First-principles data

Crystal	Symmetry	Case	Functional	Remark	Result	observed
YInO3	R32, rhombohedral	-	LDA	doubtful	hole mass (harmonic mean over directions) 1.712 m_e	-
YInN2	R-3m, rhombohedral	-	PBE	-	calculated band gap 1.72 eV	-
rutile NiF2	P42/mnm	+1.2% biaxial strain in the (001) plane	PBEsol	-	strain normal to the (001) plane -1.107 %	-
zinc-blende FeN	F-43m, cubic	-0.8% [110] uniaxial strain	PBE	-	volume 9.5 Å³ per atom	unstrained FeN (F-43m): volume = 9.99 Å³/atom (diffraction)
FeNi6Al	P4/mmm, tetragonal	-	EAM (force field)	-	elastic constant C44 94.20 GPa; Poisson's ratio (Hill average) 0.309; longitudinal speed of sound in a polycrystal 5.326 km/s; transverse speed of sound in a polycrystal 2.797 km/s; elastic Debye temperature 412.8 K	-
InGaZnO4	R3m, rhombohedral	+0.75% (0001) biaxial strain	PBE+D3(BJ)	doubtful	hole mass (harmonic mean over directions) 0.972 m_e	-
GeSiN2O	Cc, monoclinic	-	HSE06@PBE	-	calculated smallest direct gap 5.619 eV	-
WSeTe	P3m1, trigonal	-3.6% (0001) biaxial strain	rev-vdW-DF2	-	lattice constant a 3.295 Å; lattice constant c 27.86 Å; density 9.900 g/cm³; mean distance to the nearest neighbour 2.605 Å; shortest distance from W to its first shell of neighbours 2.530 Å; longest distance from W to its first shell of neighbours 2.710 Å	-
high-temperature hexagonal CsCuCl3	P63/mmc	-	PBE	-	lattice constant a 7.343 Å; lattice constant c 6.038 Å; density 3.566 g/cm³; mean distance to the nearest neighbour 2.701 Å	a = 7.245, c = 6.15 Å (α, hexagonal perovskite, 466 K)
ordered Sn0.25Ge0.75Te	C2/m, monoclinic	-	r2SCAN	-	density 6.270 g/cm³; mean distance to the nearest neighbour 2.972 Å; lattice constant a 14.23 Å; lattice constant b 4.293 Å; lattice constant c 7.460 Å; β of the conventional cell 100.2 °	-
Co4NiSi10	Immm, orthorhombic	sheared by +3.6% between the [100] and [001] axes	PBEsol	-	mean distance to the nearest neighbour 2.290 Å; shortest distance from Si to its first shell of neighbours 2.281 Å; longest distance from Si to its first shell of neighbours 2.738 Å	-
cubic KPbCl3	-	-	LAK	-	energy of formation -1.73 eV per atom	-
GaBSb2	R3m, rhombohedral	-	PW91	-	calculated band gap 0.00 eV	-
Ta2Se5	Cmmm, orthorhombic	-	LAK	-	calculated band gap 0.00 eV	-
t-ZrO2	-	-	rigid-ion Morse (force field)	doubtful: this method may have relaxed the cell to another structure than the given one	energy relative to the P21/c structure 12.64 meV/atom	-
Cd5Se4Te	I-4m2	-	PBE	-	energy of formation -0.59 eV per atom	-
Sb2SeTe2	-	sheet, uniaxial strain of -1.5% parallel to the shortest primitive vector	WC	-	hole mass (harmonic mean over directions) 0.322 m_e	-
Sn2C3	R3m	-	PET-MAD-S 1.6 (machine-learned potential)	-	energy of formation 1.35 eV per atom	-
ordered SnS1.25Se0.75	P3m1, trigonal	-3% (0001) biaxial strain	PBE+D3(BJ)	-	strain normal to the (0001) plane 2.268 %	-
NbReS4	-	sheet, biaxial strain ε∥ = +4.8%	HSE06@PBE	-	calculated band gap 0.96 eV	-
Bi2ScAlO6	P4/mmm	at 4 GPa	PBE	-	calculated band gap 0.90 eV	-
L10 CoNi	-	-	SevenNet-0 (machine-learned potential)	without LO-TO splitting	top optical phonon 265 cm⁻¹	-
InGaAlAs3	P3m1	-	PBEsol	without LO-TO splitting	top optical phonon 359 cm⁻¹	-
ScTaO4	P-4m2, tetragonal	at 10 GPa	LDA	-	volume 9.7 Å³ per atom	-